{"formula": "Li20Co11O32", "sg": "C2, monoclinic", "xc": "r2SCAN+U", "remark": "the magnetic order is undecided", "maximum atomic magnetic moment μ_max [Bohr magnetons]": 0.97, "Js [T]": 0.11, "energy of the lowest non-ferromagnetic order relative to the ferromagnetic state [meV per magnetic atom]": -3}
{"formula": "Ba2CrRuO6", "sg": "R-3m", "case": "transition: Curie", "xc": "PBE force theorem, mean field", "Curie temperature TC in the mean-field approximation (force theorem) [K]": 882}
{"formula": "AlWO4", "sg": "C2/m, monoclinic", "xc": "hybrid DFT (HSE06)", "E_form [eV/atom]": -2.52}
{"formula": "TcF4", "sg": "Cmce", "xc": "r2SCAN+rVV10", "magnetic moment per atom [μB per atom]": 0.00}
{"formula": "CrVO4-type indium(III) phosphate", "xc": "DFT (r2SCAN)", "D_calc [g/cm3]": 4.78, "decomposition energy ΔEd (compound minus competing phases) [meV per atom]": -60, "crystal binding energy relative to isolated atoms [eV/atom]": 5.11, "observed": "density = 4.9 g/cm³ (orthorhombic, 298 K)"}
{"formula": "NaTaWO6", "sg": "Ima2, orthorhombic", "xc": "DD-r2SCANH with spin-orbit coupling", "DD-r2SCANH minimum direct gap minus fundamental gap [eV]": 0.34}
{"formula": "beta-gallium oxide hydroxide", "sg": "Pmn2_1, orthorhombic", "xc": "hybrid DFT (HSE06)", "V/N [Å3/atom]": 7.9, "observed": "GaO(OH) (Pnma): volume = 8.21 Å³/atom (303 K, diffraction)"}
{"formula": "Ca2YSbO6", "sg": "P2_1/c, monoclinic", "xc": "diffusion Monte Carlo on cohesion (with LDA's fixed nodes, against r2SCAN)", "DMC correction to the cohesive energy [eV/atom]": -0.02}
{"formula": "CrO(AsO4)", "sg": "P4/n, tetragonal", "case": "element: Li", "xc": "r2SCAN+U", "average binding energy Eb of Li in the voids of the host lattice [eV/atom]": 3.69, "mean lithium intercalation potential [V]": 3.69, "volume increase of the Li-filled structure relative to the unfilled host [%]": 7.3, "number of Li atoms inserted per formula unit": 2, "ΔE vs. competing phases (Li-filled host) [meV per atom]": 116}
{"formula": "KCoF4", "sg": "R3m", "xc": "hybrid DFT (HSE06)", "V/N [Å3/atom]": 14.2}
{"formula": "KMnO2", "sg": "C2/m, monoclinic", "xc": "DFT-PBEsol", "V/N [Å3/atom]": 13.0}
{"formula": "CoNb2O6 (cobalt(II) niobate)", "sg": "P4_2/mnm, tetragonal", "xc": "r2SCAN+U", "magnetic moment per atom [μB per atom]": 0.00}
{"formula": "Pd2ZrGa", "sg": "Fm-3m, cubic", "xc": "DFT (r2SCAN)", "bulk modulus B [GPa]": 160}
{"formula": "CsCH3", "sg": "P63mc", "xc": "hybrid DFT (HSE06)", "calculated band gap [eV]": 2.98}
{"formula": "YPt", "sg": "Pm-3m", "xc": "DFT-PBE", "magnetic moment per atom [μB per atom]": 0.00}
{"formula": "LiMgMn3N3", "sg": "P2_1/m, monoclinic", "xc": "DFT (r2SCAN)", "magnetic moment per atom [μB per atom]": 0.00}
{"formula": "K2NaOF", "sg": "P4/nmm, tetragonal", "xc": "hybrid DFT (HSE06)", "calculated band gap [eV]": 3.44}
{"formula": "Cr2O3", "sg": "R32", "xc": "r2SCAN+U", "maximum atomic magnetic moment μ_max [Bohr magnetons]": 2.44, "Js [T]": 0.00, "energy of the lowest non-ferromagnetic order relative to the ferromagnetic state [meV per magnetic atom]": -125, "observed": "Cr2O3 (R-3c): ordered moment = 2.48 μB (for Cr, by spherical neutron polarimetry)"}
{"formula": "S (sulphur)", "sg": "P3_121, trigonal", "case": "spin polarisation off", "xc": "DFT-PBE", "V/N [Å3/atom]": 34.8, "observed": "S (Fddd): volume = 25.32 Å³/atom (diffraction)"}
{"formula": "SrBr2·H2O", "sg": "Pnma, orthorhombic", "xc": "r2SCAN+rVV10", "E_form [eV/atom]": -1.79, "observed": "formation enthalpy = -246.2 kcal/mol for SrBr2(H2O)1 (single crystal, 298 K)"}
{"formula": "CsGdMo2O8", "sg": "P-3m1, trigonal", "xc": "DFT-PBE", "magnetic moment per atom [μB per atom]": 0.00}
{"formula": "Tl2Ag2TiS4", "sg": "I-42m, tetragonal", "xc": "hybrid DFT (HSE06)", "calculated band gap [eV]": 2.60}
{"formula": "Mn3Fe2B2", "sg": "Amm2, orthorhombic", "xc": "DFT (r2SCAN)", "E_form [eV/atom]": -0.19}
{"formula": "KCrSe2", "sg": "R-3m", "xc": "DFT (r2SCAN)", "E_form [eV/atom]": -1.13}